First-principles data

At the a learned potential, harmonic, on a structure that the potential relaxed and DFT didn't level, Bi1 O3 Rb1 (Pm-3m) shows a frequency of the softest zone-centre optic mode with a machine-learning interatomic potential (negative when imaginary) of 119 cm⁻¹, a highest Γ-point phonon frequency without LO-TO splitting (machine-learning potential) of 545 cm⁻¹, a lowest phonon frequency at cell-doubling wavevectors from a machine-learning potential (negative if imaginary) of 49 cm⁻¹, a largest imaginary phonon frequency from a machine-learning potential (given as negative, 0 if none) of 0 cm⁻¹, a MLIP maximum phonon frequency of 685 cm⁻¹ and an average phonon frequency from a machine-learning interatomic potential of 236 cm⁻¹.
At the r²SCAN+rVV10 level, Ag1 H1 S1 (R3m) shows a m*_DOS,e of 0.21 m_e, a lightest principal electron mass of 0.15 m_e, a largest principal value of the conduction-band effective mass tensor of 0.46 m_e, an energy separation to the next conduction band at the CBM of 4.62 eV, a DOS effective mass md* for holes of 4.31 m_e and a mh* along the lightest direction of 0.43 m_e.
At the DD-RSH-CAM with spin-orbit coupling level, Br3 I3 Na1 (P1) shows a theoretical DD-RSH-CAM Eg(min. direct) − Eg(fundamental) of 0.00 eV.
According to r2SCAN meta-GGA, Ca1 In2 (P6₃/mmc) has a fraction of incident solar radiation absorbed by a flat surface of 41 %, a localised surface plasmon Q factor (−ε1/ε2) for 633 nm light of 0.00, an optical reflectance for 633 nm light of 69 %, a light transmittance τv of a layer of thickness 10 nm under daylight illumination of 10 % and a polarised reflectance contrast ΔR at 633 nm of 9 points.
According to r²SCAN+rVV10, As4 Ba3 In2 (C2/c) has a larger of the average electron and hole effective masses of 0.46 m_e.
At the HSE06 hybrid DFT level, NaPF6 (R-3) shows a theoretical direct gap Eg^dir of 10.21 eV.
At the r²SCAN+rVV10 level, Ca2 In1 Sb1 Sr2 (P2₁/m) shows a formation energy from the elements of -0.8 eV/atom.
At the r²SCAN+rVV10 level, Cl3 Ge3 O4 P1 (R3) shows a formation energy from the elements of -1.5 eV/atom.
According to r2SCAN meta-GGA, Cr1 Ho2 O6 (P2₁/m) (without spin polarization) has a V/N of 13 Å³ per atom.
At the r²SCAN+rVV10 level, RbSnF3 (R3m) shows a V/N of 21 Å³ per atom. When RbSnF3 (P21/c) is measured, the volume is 20.64 Å³/atom (296 K, diffraction).
According to G₀W₀@r²SCAN, before the exciton, S3 Se1 Sn1 Sr2 (Ama2) has a theoretical G0W0 band gap without excitonic effects of 3.99 eV.
At the r2SCAN meta-GGA level, O1 S1 Th1 (P4/nmm) shows a magnetic moment of 0.0 μ_B/atom.